First-principles data

Formula	Space group	Theory	Result	experiment
tetragonal AsCuSe2	I-42d, No. 122	GGA-PBEsol	density 5.159 g/cc; avg. NN distance r_NN 2.443 Å; cell length a 5.699 Å; cell parameter along the c axis 11.75 Å; shortest interatomic distance involving Cu 2.388 Å	-
trigonal ordered Cd0.5Zn0.5S	P3m1, No. 156	GGA-PBEsol	density 4.580 g/cc; avg. NN distance r_NN 2.373 Å; cell length a 3.938 Å; cell parameter along the c axis 6.532 Å; mean S-site bond distance (CN = 4) 2.428 Å	-
orthorhombic CrMn2	Fmmm, No. 69	GGA-PBEsol	density 8.357 g/cc; avg. NN distance r_NN 2.398 Å; cell length a 2.788 Å; b 3.938 Å; cell parameter along the c axis 11.72 Å; mean Mn-site bond distance (CN = 8) 2.406 Å	-
beta-Ge3N4	P63/m	GGA-PBEsol	density 5.246 g/cc; avg. NN distance r_NN 1.837 Å; cell length a 8.057 Å; cell parameter along the c axis 3.085 Å; mean Ge-site bond distance (CN = 4) 1.841 Å	a = 8.038, c = 3.074 Å (powder); Ge3N4 (rhombohedral, R-3): density = 5.29 g/cm³ (X-ray)